| crystal | space group | case | experiment | method | remark | highest-frequency Γ mode without LO–TO splitting [cm^-1] |
|---|---|---|---|---|---|---|
| NbP (niobium phosphide) | I4_1md, tetragonal | [001] axis strained by +3%, remaining dimensions unchanged | unstrained NbP (non-centrosymmetric body-centred tetragonal (NbAs type), I41md): highest zone-centre phonon = 389.2 cm⁻¹ (single crystal, 300 K, polarized micro-Raman) | PBEsol | without LO-TO splitting | 376 |